Formula  Space group  Case  Theory  Remark  Result  lab value
trigonal AlBaGeH  P3m1  under biaxial strain of +2% in the (0001) plane, other dimensions fixed  DFT (PBE)  -  average electron effective mass 0.25 m₀  -
trigonal AlBaHSi  P3m1  -  PET-OMAD-S (machine-learned potential)  -  bulk modulus 49 GPa  -
wolframite InO4Ta  -  in the unit cell of YTaO4  HSEsol  -  computed smallest valence-to-conduction band gap at the same k-point 4.807 eV  -
trigonal Pb2STe2Zn  P-3m1  in the unit cell of Pb2SnSTe2  DFT (PBEsol)  -  electronic DOS in a window of about ±0.2 eV centered on the Fermi energy 0.016 states/eV per atom  -
tetragonal AlBP2  P-4m2  (110) biaxial strain, ε = -2.25%  DFT (PBEsol)  -  volume per atom 15 A^3/atom  -
3R-CaSi2  R-3m  uniaxially strained by +2.4% along [11-20]  r2SCAN meta-GGA  -  electronic DOS in a window of about ±0.2 eV centered on the Fermi energy 0.185 states/eV per atom; mean magnitude of the group velocity on the Fermi surface 4.269 10⁵ m/s; Drude ħω_p (rms average over x, y and z) 2.193 eV; orientation-averaged ρλ product 52.47 10⁻¹⁶ Ω m²; energy difference ΔE with respect to the unstrained lattice 4.492 meV per atom; axial stress under uniaxial loading (tensile positive) 2.697 GPa  -
B2 AlNi  -  -  DFT (PBEsol)  -  lattice parameter along the a axis 2.863 Å; volumetric mass density 6.065 g cm⁻³; mean distance to the closest neighbouring atom 2.479 Å; Ni–neighbour distance averaged over the 8 closest atoms 2.479 Å  a = 2.881 Å (B2), density 5.9 g/cm³ (298 K)
tetragonal ClLaO  P4/nmm  -  DFT (PBEsol)  -  volume per atom 19 A^3/atom  volume 19.46 Å³/atom (diffraction)
CaC2-type C2Sr  -  -  HSE06@PBE  -  computed VBM–CBM gap 2.9 eV  -
YGaN2  P-4m2  -3% biaxial strain in the (001) plane, other dimensions held  DFT-LDA  -  average electron effective mass 0.25 m₀  -
SbAuPdSn  P3m1  -  r2SCAN meta-GGA  without LO-TO splitting  highest-frequency Γ mode without LO–TO splitting 179 cm^-1  -
hexagonal N2NbTi  P-6m2  -  DFT-LDA  -  volume per atom 10 A^3/atom  -
Ruddlesden-Popper O4Sr2Ti  -  pressure: 8 GPa  PET-OMAD-S (machine-learned potential)  -  volume per atom 13 A^3/atom  O4Sr2Ti (I4/mmm) at ambient pressure: volume 13.58 Å³/atom (diffraction)
body-centered cubic Nb  -  uniaxially strained by -3% along [110]  PET-OMAD-S (machine-learned potential)  -  volume per atom 17 A^3/atom  unstrained Nb (Im-3m): volume 18.56 Å³/atom (diffraction)
Ga2AlN3  Imm2  -  DFT (PBEsol)  -  lattice parameter along the a axis 3.153 Å; lattice parameter b 9.456 Å; c-axis length 4.452 Å; volumetric mass density 5.215 g cm⁻³; mean distance to the closest neighbouring atom 1.909 Å  -
AgCuIn3  P3m1  -  DFT (PBE)  doubtful: it includes the strain energy of another functional's geometry  enthalpy of formation 0.1 eV per atom  -